r2SCAN predicts that the Cu adatom on fcc Cu(100) (ideal cut) (remark: not checked against measurements) has a formation energy with respect to the bulk of 0.68 eV.
r2SCAN+rVV10 predicts that the reaction Ti-O + H2O → Ti-OH + H-O of one molecule with one Ti-O bond in TiSi2O6 glass (at one 1.8 Å bond picked as typical, with the attacked Ti bonded to 5 O, and the leaving O to 1 Si and 1 Ti at an angle of 123° to the bond, at the transition state) (remark: a learned potential made the glass; the attacked bond doesn't fully break; a higher saddle may lie on the way) has a q_Bader(attacked Ti) of 2.35 e, a Bader charge on the leaving O atom of -1.48 e, a q_Bader(O of the molecule) of -1.23 e and a Bader effective charge of the H atom that undergoes transfer of 0.69 e.
transition-state theory on HSE06-D3(BJ)//r2SCAN+rVV10 gives the reaction O-H* + MoO2Cl2 → O-MoO2Cl* + HCl at a full inhibitor layer of trimethoxy(propyl)silane (bound by Si(nPr)(OMe)3 + H* → SiC5H13O2* + CH4O; 2.8 per nm²), less one molecule per cell, on amorphous SiO2 surface with an OH density of 4.1 nm⁻² (1.45 nm² supercell, gas pressure 10 Pa) (remark: not checked against measurements; one patch of a glass that a learned potential made; the slab has a lower form; with estimated vibrations) an Arrhenius activation energy at 400 °C, relative to the adsorbed state of 0.90 eV, a log10 k_fwd (k_fwd in s⁻¹, adsorbed reactant) at 400 °C of 6.5, a log10 of the reverse rate constant in s⁻¹ at 400 °C of 7.4, an Arrhenius activation energy for desorption of the gaseous product at 400 °C of 0.37 eV, a decadic logarithm of the rate constant for release of the gaseous product from the surface in s⁻¹ at 400 °C of 12.6 and a log10 of the reactive sticking probability at 400 °C of -4.5.
RPBE ΔSCF on r2SCAN+rVV10 geometries gives a C atom (bonded to H, N and C, and to 2 Mo of the surface) of intact adsorbed pyridine on clean Mo(110) (adsorbate coverage of 0.89 per nm²) (remark: its lab check passed, but had no case like this) a C 1s binding energy (referenced to the Fermi level, calibrated to one measured line) of 285.13 eV.
r2SCAN+rVV10 with HSE06 band edges predicts that a H atom occupying a Te lattice site (H_Te) in α-As2Te3 (4i Wyckoff site, 3 As neighbours, mean distance 2.80 Å, chemical potentials set to the elemental phases) (remark: a lower state may be missing; not checked against measurements) has a ΔH_f (E_F = E_VBM + E_g/2) of 0.90 eV and a favoured charge state with the Fermi energy at the middle of the band gap of 1 e.
r2SCAN gives LuAgSi (P-62m, hexagonal) a lattice constant a of 6.907 Å and a c-axis length of 4.108 Å. In experiments on it, a = 6.923, c = 4.11 Å.
DD-r2SCAN + one-dimensional multiphonon theory with HSE06 coupling predicts that the In–vacancy complex (In_Hf–V_O) in monoclinic HfO2 (O sublattice position coordinated by 3 Hf atoms, mean separation 2.08 Å, total spin magnetization 1 μB (charge state +2), 0 μB (charge state +1)) (remark: the host also self-traps holes; from an extrapolated curve; such values missed their lab check badly, and real capture can be far faster) has a direct multiphonon-emission cross section for valence-band hole capture at 300 K, q = +1 of 1.5e-17 cm².
r2SCAN-D4//ωB97X-D3(BJ) predicts that gaseous Mo(acac)2 (name: bis(acetylacetonato)molybdenum) (remark: not checked against measurements; a ground state's spin is unsure) has an adiabatic electron affinity (rearranged anion) of 0.71 eV and a vertical detachment energy of the rearranged negative ion of 1.48 eV.
RPBE//rev-vdW-DF2 gives the reaction MoO2Br2* + H* → MoO2Br* + HBr* on Mo/N-terminated β-Mo2N(001) (remark: this method puts whole depositions too far uphill) an energy change of the surface reaction, each species adsorbed on its own of 2.07 eV.
ωB97X-D3(BJ) predicts that gaseous RhCp(C2H4)(CO)⁻ (doublet, anion of: carbonyl(cyclopentadienyl)(ethylene)rhodium) has a Hirshfeld spin population on the ethylene ligand of 0.03 and a Hirshfeld ρ_s(CO ligand) of 0.29.
LDA predicts that rutile-type TiO2 with 1 Al on the Ti sublattice and 1 Cl on the O sublattice per 16-formula-unit cell (lowest-energy configuration in the search, zero-stress geometry, symmetry Cm, a ≤ b along the parent rutile axes) (remark: the same calculation in r2SCAN+rVV10 missed its lab check; the rutile cell can't hold a distortion that may lower it; the cell is polar, so this may be a frozen ferroelectric's response; undoped rutile TiO2 comes out much too soft) has a soft-mode frequency ω_s in the a direction of 36 cm⁻¹, a frequency of the soft mode polarized along b of 36 cm⁻¹, a frequency of the soft mode polarized along c of 36 cm⁻¹, a soft-mode share of the a-axis lattice permittivity of 0.47, a fraction of the b-axis ionic permittivity due to the soft mode of 0.47 and a relative weight of the soft mode in the phonon part of the permittivity (E ∥ c) of 0.74.
PBEsol predicts that the [011] step on the (100) surface of TiN (Fm-3m, cubic) (unreconstructed monolayer-high step on vicinal (7 -1 1) with 10.4 Å wide terraces, second most favorable edge termination in PBEsol at the midpoint of the chemical potential range, 3-fold Ti as its least coordinated atom, N-deficient by 0.5 atoms per step repeat compared with bulk plus terraces) (remark: such dipoles came out smaller than the few measured ones) has an electric dipole moment of one repeat length of step (positive for work function change ΔΦ < 0) of -0.180 D.
PW6B95-D3(BJ)//ωB97X-D3(BJ) (ωB97X-V for some structures) gives the gas-phase oxidative addition Ru(PhEt) + CH3OH → RuH(CH3O)(PhEt) (PhEt: ethylbenzene) (remark: the same calculation in ωB97M-V missed its lab check on activation energies) a 298 K activation enthalpy for the singlet channel measured from the separated-reactant asymptote of -5.4 kJ mol⁻¹.
r2SCAN gives an In atom (bonded to 6 O at 2.11 to 2.26 Å) in amorphous phase of In-Ga-Zn-O with 3:1:2 cation stoichiometry (sample 7, generated by quenching, no defect introduced) (remark: such values missed their lab check, which had only other elements; a learned potential made the glass) a QCC C_Q for In-115 of 160 MHz and a quadrupolar asymmetry of 0.76.
rev-vdW-DF2 predicts that subsurface interstitial N under the Ir(100) surface (1.7 N atoms/nm², most stable site 2.15 to 4.3 Å deep) (remark: the real surface reconstructs, unlike this one) has a largest host-lattice atomic displacement u_max of 0.31 Å and a lattice distortion energy of the host of 1.84 eV.
optB88-vdW//rev-vdW-DF2 gives the surface reaction Si(CH3)2(OC(CH3)(CHC(CH3)(O)))(ads) → acac(ads) + Si(CH3)2(ads) on Ru(0001) (acac: acetylacetonate) (remark: not checked against measurements) an energy change of the surface reaction, each species adsorbed on its own of 0.11 eV.
optB88-vdW//rev-vdW-DF2 predicts that the surface reaction Al(CH2CHCH2)I2_ads → AlI2_ads + CH2CHCH2_ads at the Al/Ni-terminated (110) surface of NiAl (remark: this method puts whole depositions too far uphill; a bond is so stretched that an adsorbate may be little more than its pieces) has an energy change of the surface reaction, each species adsorbed on its own of 0.34 eV.
r2SCAN+rVV10 gives AcOH/Rh(111) (clean surface) (molecularly adsorbed at 1.01 per nm²) a shortest O(adsorbate)-Rh(surface) bond length of 2.12 Å, a largest change in C-O bond length on adsorption of -0.047 Å, a largest change in O-H bond length on adsorption of 0.039 Å and a largest C-C bond length change, adsorbed minus free molecule of -0.006 Å.
r2SCAN gives an In atom (bonded to 4 O at 2.06 to 2.10 Å) in InGaZnO4 in the amorphous phase (sample 7, generated by quenching, no defect introduced) (remark: such values missed their lab check, which had only other elements; a learned potential made the glass; the sign means little, as η is near 1) a QCC C_Q for In-115 of 178 MHz and a quadrupolar asymmetry of 0.99.
r2SCAN predicts that Sc-substituted wurtzite AlN (41.7% cation-site substitution) ((0001) growth plane, +1% biaxial strain, disorder represented by a single quasi-random Al28Sc20N48 supercell) (remark: the same calculation in r2SCAN+rVV10 missed its lab check; functionals disagree widely) has a thickness-extensional coupling factor squared, k_t² of 33.7 %.
r2SCAN gives a Ga atom (bonded to 4 O; 3.70 Å from the defect) at interstitial H (charge -1; as H on metal; nearest metals Ga at 1.6 Å, Ga at 2.0 Å, Ga at 2.8 Å, In at 3.2 Å and In at 3.2 Å) in amorphous In-Ga oxide (In:Ga = 1:1) (remark: such values missed their lab check; a learned potential made the glass; usually not the lowest form at this charge) a ⁷¹Ga quadrupolar coupling constant C_Q of 30.0 MHz and a quadrupolar asymmetry of 0.69.
ωB97M-V//ωB97X-D3(BJ) gives the gas-phase dissociation SeMe(SMe)⁻ → SeMe + SMe⁻ (remark: not checked against measurements) a reaction energy for dissociation at 0 K of 0.90 eV.
a collision-limit estimate on CCSD(T)//PBE0-D3(BJ) predicts that the gas-phase reaction Mg(SiH3)Cl → MgCl + SiH3 (remark: not checked against measurements) has a log10(k∞,max/s⁻¹) at 200 °C of -9.9, a log10(k∞,max/s⁻¹) at 300 °C of -5.2 and a log10(k∞,max/s⁻¹) at 400 °C of -1.9.
LAK predicts that YCBr (C2/m, monoclinic) (r2SCAN-optimized geometry with lattice parameters b < a < c) (remark: without dispersion, so weakly bound layers or chains may lie too far apart) has a mean Fermi velocity v_F of 7.32 ×10⁵ m/s.
rev-vdW-DF2 predicts that SiN(CH3)2 on Si-terminated CoSi2(111) (remark: this method missed its lab check) has an energy of formation from CH4(g), NH3(g), SiH4(g) and H2(g) of 0.64 eV.
r2SCAN+rVV10 predicts that the non-polar Pbcn phase of HfO2 with 3.12% of the cations replaced by Sc and 3.12% by Ta (0 GPa, Hf30ScTaO64 quasirandom supercell, single configuration) (remark: not checked against measurements) has an energy relative to the polar o-phase (Pca2_1) of 59.0 meV per formula unit.
RPBE + defect scattering theory gives a Pd atom occupying a Cu lattice site (Pd_Cu) in CuAl2 (I4/mcm, tetragonal) (remark: not checked against measurements) an average residual resistivity per at.% over crystal directions, dilute limit of 1.07 μΩ cm per at.%.
r2SCAN-D4//PBE0-D3(BJ) gives the gas-phase reaction AlEt3 + HF → AlEt2F + C2H6 a molar enthalpy of reaction, Δ_rH_m, at 298 K of -208.4 kJ mol⁻¹.
r2SCAN ΔSCF on r2SCAN+rVV10 geometries predicts that a Ga atom (in C2H7GaN; bonded to N and C, and to 2 N of the surface) of the adsorbed product of the step N-GaEt2* + NH3 → N-GaEt(NH2)* + C2H6 (earlier: GaEt3 binds at N-H and loses Et as C2H6) on (0001) surface of β-Si3N4 with NH2 and NH coverages of 6.0 and 6.0 nm⁻² (adsorbate coverage of 0.67 per nm²) (remark: not checked against measurements; the product may have lower forms) has a core-level Ga 2p3/2 binding-energy shift (relative to Ga bonded to 3 C in gaseous GaEt3) of -2.08 eV, an initial-state part of the Ga 2p3/2 shift (relative to Ga bonded to 3 C in gaseous GaEt3) of -1.09 eV and a final-state (screening) part of the Ga 2p3/2 shift (relative to Ga bonded to 3 C in gaseous GaEt3) of -0.99 eV.
transition-state theory on rev-vdW-DF2//r2SCAN+rVV10 gives the reaction SiH3* → SiH2* + H* (decomposition of an adsorbed fragment; the group's H moves to a surface Si atom that is three or more bonds from its site, and its Si atom bonds to a surface Si atom that is two bonds from its site) at the two atoms of one dimer (Si-SiH3 and Si-H) on otherwise pristine Si(001)-2×1 surface except for one P atom located just underneath the site (A = 2.36 nm² per surface cell) (remark: r2SCAN+rVV10 missed its lab check on barriers; a bare dimer is flat rather than buckled in some state; a lower path may exist; its electronic state is in doubt) a log10 of k in 1/s for the activated step at a temperature of 400 °C of 5.7, a log10 of k in 1/s for the activated step at a temperature of 600 °C of 7.3, a log10 of k in 1/s for the activated step at a temperature of 800 °C of 8.4 and a log10 of k in 1/s for the activated step at a temperature of 1000 °C of 9.1.
scalar-relativistic r2SCAN predicts that an isolated pair of neutral Mg and Ru atoms (lowest electronic state found) has a HOMO level at 1.1 Å separation of -4.38 eV, a HOMO level at 1.2 Å separation of -3.97 eV, a HOMO level at 1.3 Å separation of -3.75 eV, a HOMO level at 1.4 Å separation of -4.40 eV, a HOMO level at 1.5 Å separation of -4.27 eV and a HOMO level at 1.6 Å separation of -4.05 eV.
ωB97M-V//ωB97X-D3(BJ) predicts that the gas-phase dissociation SbMe → Sb + CH3 (remark: not checked against measurements) has an energy required to break the bond at T = 0 K of 2.12 eV.